We ran GGA-PBE on Ti2W (space group I4/mmm) and found that its heat of formation is 0.04 eV per atom. When Y10Mg11Ga12O44 (space group P-1) is calculated with NEVPT2, the Ni²⁺ ³T_2 absorption band energy is 0.85 eV, the ³T1(F) crystal-field transition energy of divalent nickel is 1.45 eV and the ligand-field excitation energy to the ³T_1(P) state of nickel(II) is 3.11 eV. We ran r2SCAN+rVV10 on a (01$\bar{1}$2)-oriented CuS$_{2}$Sc surface (space group #156) and found that its surface energy is 0.72 J/m². We ran r2SCAN+rVV10 on the (10-17) surface of BaInSiH (space group R-3m) and found that its surface energy is 0.57 J/m². We ran r²SCAN on Hf$_{3}$In$_{2}$N$_{2}$ (space group #166) and found that its net magnetization is 0.00 Bohr magnetons per atom. When NaAlGe2O6 (space group R3) is calculated with r²SCAN, the ρ is 5.08 g/cm³, the energy above the lowest-energy combination of other phases is 99 meV per atom and the atomisation energy per atom is 5.10 eV per atom. We ran r²SCAN on GaAs: GaAs with 2 N and 1 O added, and 1 As removed, in charge state +1, structure ba652e and found that its net change in energy since the start is -1.39 eV. We ran VASP (PBEsol) on the Σ5(210) symmetric tilt grain boundary of Ta with segregated B and Be and found that its specific grain-boundary energy is -1.08 J/m², its GB embrittlement potency is -0.844 eV per solute and its GB expansion δz is 0.873 Å. When ZnTe, doped with 10^16.7 cm⁻³ As, grown at 650 °C with anion share 0.2 is calculated with VASP (PBEsol with hybrid band edges), the common logarithm of the number of holes per cubic centimeter is 16.67, the compensating charge density (log10 of the value in cm⁻³) is 12.99, the log₁₀ solid solubility (cm⁻³) is 18.76 and the μ − μ$_{sat}$ is -0.746 eV. When ClF$_{5}$GePb$_{2}$ (space group #8) is calculated with HSE06+D3, the heat of formation is -2.12 eV per atom. When Cu$_{2}$ScSi$_{2}$ (space group #139) is calculated with r²SCAN, the ρ is 5.23 g/cm³, the atomisation energy per atom is 4.76 eV per atom and the density of states at the Fermi level is 0.202 per eV per atom. We ran r²SCAN on Lu$_{3}$Pd (space group #62) and found that its heat of formation is -0.48 eV per atom. We ran r²SCAN on Zn4S3 (space group P-43m) and found that its net magnetization is 0.00 Bohr magnetons per atom. When CuGaS$_{2}$ with 10^18 zinc dopant atoms per cubic centimetre, synthesized at 400 °C with the anion share set to 1 and the copper share to 1 is calculated with our DFT code (r2SCAN), the μ − μ$_{sat}$ is -0.443 eV. When Pt$_{2}$SbSn (space group #187) is calculated with r²SCAN, the net magnetization is 0.00 Bohr magnetons per atom. Measurements on BP (F-43m) find a volume of 11.68 Å³/atom (diffraction). When zinc blende BP (space group #216) is calculated with r²SCAN, the atomic volume is 11.7 A^3/atom.